Calculated properties

Crystal, Space group, expt., Functional, Result
NaBaAs, "P4/nmm, tetragonal", -, HSE, calculated minimum direct band gap 1.13 eV
K2NiF4-type Sr2HfO4, -, -, HSE, calculated minimum direct band gap 5.44 eV
LaBiO2Te, "I4mm, tetragonal", -, HSE, calculated minimum direct band gap 1.85 eV
scheelite calcium tungstate, -, -, HSE, calculated minimum direct band gap 5.71 eV
Ru2TiSi, Fm-3m, -, r2SCAN+rVV10, calculated minimum direct band gap 0.71 eV
BiInF8, "P6_222, hexagonal", -, HSE, calculated minimum direct band gap 3.77 eV
NaCuNb2S4, "R-3m, rhombohedral", -, BEEF-vdW, calculated minimum direct band gap 1.10 eV
ordered Sn0.5Ge0.5S, "P2/m, monoclinic", -, HSE, calculated minimum direct band gap 1.42 eV
apatite-type Pb5V3O12Cl, -, "band gap 2.99 eV (powder, diffuse reflectance)", HSE, calculated minimum direct band gap 3.98 eV
Sr2SiSe4, "P2_1/m, monoclinic", -, HSE, calculated minimum direct band gap 3.18 eV
Ba2MgMoO6, Fm-3m, "band gap 2.7 eV (powder, diffuse reflectance)", HSE, calculated minimum direct band gap 3.52 eV
lithium hydroxide (LiOH), "P4/nmm, tetragonal", -, HSE, calculated minimum direct band gap 6.04 eV
Rb3KNb4N8, "P2_12_12_1, orthorhombic", -, r²SCAN, calculated minimum direct band gap 2.39 eV
MgSeO3, Pnma, -, HSE, calculated minimum direct band gap 5.93 eV
Cs3Tl2Br9, P-3m1, -, HSE, calculated minimum direct band gap 0.89 eV
Tl2PtF6, "P-3m1, trigonal", -, r²SCAN, calculated minimum direct band gap 2.82 eV
KScCl2F2, "P4/mmm, tetragonal", -, HSE, calculated minimum direct band gap 6.14 eV
CaTiCl6, "R-3, rhombohedral", -, HSE, calculated minimum direct band gap 3.33 eV
Ba2CuAs, "R-3m, rhombohedral", -, HSE, calculated minimum direct band gap 1.20 eV
Cs2Ge2O3, "Pnma, orthorhombic", -, HSE, calculated minimum direct band gap 3.78 eV
Cs2Cu(SH)S, "P2_1/m, monoclinic", -, HSE, calculated minimum direct band gap 2.53 eV
calcium hydride iodide (CaHI), "P4/nmm, tetragonal", -, HSE, calculated minimum direct band gap 4.50 eV
LiMgIrH6, F-43m, -, HSE, calculated minimum direct band gap 5.27 eV
YInF6, "Pmn2_1, orthorhombic", -, HSE, calculated minimum direct band gap 7.15 eV
TlScSe2, "R-3m, rhombohedral", -, HSE06+D3, calculated minimum direct band gap 1.86 eV; density ρ 6.85 g cm⁻³; signed distance to the hull of all other phases (positive above) -47 meV/atom
Li3CaAlTe2Se2, "Pnma, orthorhombic", -, HSE, calculated minimum direct band gap 3.22 eV
CsCaSb, "P4/nmm, tetragonal", -, HSE, calculated minimum direct band gap 2.52 eV
LiSrBi, "Pnma, orthorhombic", -, HSE06+D3, calculated minimum direct band gap 0.93 eV; density ρ 6.32 g cm⁻³; signed distance to the hull of all other phases (positive above) -104 meV/atom
Ca2MgO2Br2, "P2_1/m, monoclinic", -, r2SCAN+rVV10, calculated minimum direct band gap 2.93 eV
Rb2HfTeO6, "Fm-3m, cubic", -, HSE, calculated minimum direct band gap 4.02 eV
Rb3VO4, Pmmn, -, HSE, calculated minimum direct band gap 5.45 eV
PbCuI3, "P3m1, trigonal", -, HSE, calculated minimum direct band gap 2.11 eV